First-principles data

1. orthorhombic ScMoN₃ (space group #40): GGA-PBEsol V/N 12.8 Å³ per atom
2. rhombohedral CdSe (cadmium selenide) (space group #160): GGA-PBEsol V/N 28.1 Å³ per atom; vs observed: CdSe (P63mc): volume = 28.05 Å³/atom (diffraction)
3. rhombohedral Nb₂WMo₄ (space group #160): SevenNet-l3i5 (machine-learned potential) V/N 16.5 Å³ per atom
4. Pd3Au (space group I4/mmm), -1.5% biaxial strain in the (100) plane: EAM (force field) V/N 15.2 Å³ per atom